Simulation summary

Formula & Symmetry & System & Functional & Remark & Result & observed \\
\hline
Ga2O3 & P-1 & neutral O vacancy (site 1 of 3), 30-atom cell, Ga-rich & DFT (PBE) & - & formation energy 0.77 eV & - \\
Ga₂NAs & P3m1 & - & DFT (PBEsol) & - & cell parameter a 3.580 Å; lattice constant c 17.96 Å & - \\
RbKSn₂O₃ & R-3m & - & SCAN & doubtful: the cell and its end members may not have kept one structure & ΔE_mix vs. R-3m K₂Sn₂O₃ and R-3m Rb₂Sn₂O₃ 5.597 meV per atom & - \\
Nb₂W₂S₃Se₅ & P3m1 & neutral Nb monovacancy (V_Nb) (next to 6 Se), 36 atoms per supercell & rev-vdW-DF2 & - & DOS within ~0.4 eV of E_F 0.347 states/eV per atom & - \\
hcp Ge & P63/mmc & (0001) surface, 5.0 Å film & PW91 & - & DOS within ~0.2 eV of E_F 0.256 states/eV per atom & - \\
ScIn₂N₃ (100) & Cmc2₁ & 10.7 Å slab & r2SCAN meta-GGA & - & surface formation energy 1.53 J/m^2 & - \\
TiMoSi & Ima2 & Ge on the Si site (Ge_Si), 1/8 substitution & r2SCAN+D3(BJ)-ATM & - & DOS within ~0.4 eV of E_F 0.703 states/eV per atom & - \\
InGaAlN₃ & P2₁ & - & PET-OMAD-S+D3(BJ) (machine-learned potential) & without LO-TO splitting & highest-frequency Γ mode without LO–TO splitting 705 cm-1 & - \\
B19 TiPt (100) & - & 11.6 Å slab & DFT (PBE) & - & E_vac − E_F 4.22 eV & - \\
Si₃Ge₉N₁₆ & P1 & Al on the Ge site (Al_Ge) (site 2 of 9), 1/9 substitution & DFT (PBE) & - & cell parameter a 5.896 Å; b lattice parameter 8.186 Å; lattice constant c 8.184 Å; avg. dopant–NN distance (4 neighbors) 1.860 Å; lattice volume change on a per-atom basis 0.243 % & - \\
stannite CZTSe & - & I on the Se site (I_Se), 1/20 substitution & DFT (PBEsol) & doubtful: it includes the strain energy of another functional's geometry & ΔE_sub 0.12 eV & - \\
MoWSe4 & P-6m2 & neutral H interstitial, 24-atom cell & HSE03 & - & theoretical widest DOS gap near the Fermi level E_F 0.639 eV; theoretical energy gap between occupied and unoccupied states 0.000 eV & Mo0.5W0.5Se2 (monolayer, P63/mmc): optical gap = 1.57 eV (monolayer, 300 K, photoluminescence) \\
Cu₃NiAl₄ & Im-3m & - & MACE-MPA-0 (machine-learned potential) & - & formation enthalpy -0.29 eV atom⁻¹ & - \\
Be₅Zr & P6/mmm & - & PET-OMAD-S (machine-learned potential) & - & Hill shear modulus 97.87 GPa; aggregate Young's modulus Y (VRH) 227.9 GPa; elastic modulus C11 211.0 GPa; elastic modulus C12 86.57 GPa; elastic modulus C13 40.99 GPa; elastic modulus C33 259.9 GPa & - \\
Pb₆S₅Se & P-3m1 & Cu on the Pb site (Cu_Pb) (site 3 of 3), 5.56% Cu doping & DFT-LDA & - & theoretical widest DOS gap near the Fermi level E_F 0.509 eV; theoretical energy gap between occupied and unoccupied states 0.000 eV & - \\
magnesium plumbide (111) & Fm-3m & 8.0 Å slab & DFT (PBEsol) & - & ionization potential 3.53 eV & - \\